First-principles data

Within PET-OMat-S (machine-learned potential), Y₂CaTe₂Se₂ [P2/m] is found to have an incompressibility of 36 GPa. Within HSE06@PBE, a 2D sheet of ordered In₀.₅Ga₀.₅S [P3m1] (2 layers thick) is found to have an ionization potential of 6.71 eV. the In₂YN₃ (010) surface [Immm] (9.7 Å thick film) was studied in vdW-DF-C09, where its EA equals 3.72 eV. Within WC, a Si_Ge center (next to 1 Al, 4 In and 4 Mn) in ordered In₀.₅Al₀.₅MnGe [P4mm] (doped with 25% silicon) is found to have a DOS near EF (about ±0.4 eV) of 0.540 states/eV per atom, a spin polarization near the Fermi level of -21.23 %, a total spin moment per cell of 7.489 μ_B and a largest single-site spin moment (m_max) of 1.887 μ_B. Within HSE06@PBE, a 2D sheet of BN [Fmm2] (5 layers thick) is found to have an EA of 1.61 eV. When BN (cubic, F-43m) is measured, the electron affinity is -0.3 eV. A N_O center in α-cristobalite GeO₂ [P4₁2₁2] (sublattice concentration 1/16) was studied in HSE06@PBE, where its computed energy gap between occupied and unoccupied states equals 3.193 eV, its total spin moment per cell equals 1 μ_B and its largest single-site spin moment (m_max) equals 0.308 μ_B. Within r²SCAN, a V_Lu× center in zircon-type LuAsO₄ (48-atom supercell) is found to have an average outward displacement of the defect's nearest neighbors of 0.089 Å and a displacement d_max of the most displaced host atom of 0.166 Å. GaInNAs [P3m1] was studied in PET-MAD-S 1.6 (machine-learned potential), where its incompressibility equals 78 GPa. Sc substituting for Ti in TiSnSSe3 [Pm] (25% Sc) was studied in PBE+D3(BJ) (remark: doubtful), where its DOS near EF (about ±0.4 eV) equals 0.339 states/eV per atom. Within PET-MAD-S 1.6 (machine-learned potential), a (001)-oriented surface of nisbite (NiSb₂) (9.7 Å thick film) is found to have an E_surf of 1.01 J/m². CsH2PO4 [P21/m] was studied in GGA-PBEsol, where its cell volume per atom equals 14.0 Å3/atom. In the lab, it shows a volume of 14.67 Å³/atom (diffraction). Within GGA-PBEsol, Al₆Cu₂Ru [P3̄m1] is found to have a DOS near EF (about ±0.4 eV) of 0.388 states/eV per atom. the ordered Hf₀.₅Zr₀.₅Si (010) surface [Pmc2₁] (5.2 Å thick film) was studied in LDA, where its DOS near EF (about ±0.2 eV) equals 1.028 states/eV per atom. A 2D sheet of ordered Sn₀.₅Ge₀.₅S was studied in HSE, where its ionization potential equals 5.20 eV. Within TPSS, a Mo_Se× center (site 3 of 3) in MoNbSSe₃ [P3m1] (24-atom supercell) is found to have a DOS near EF (about ±0.4 eV) of 0.282 states/eV per atom. BiLiO₃ [R3̄c] was studied in GGA-PBEsol, where its computed bandgap equals 0.68 eV. Experimentally, BiLiO3 (Pccn) has an optical gap of 1.7 eV (diffuse reflectance).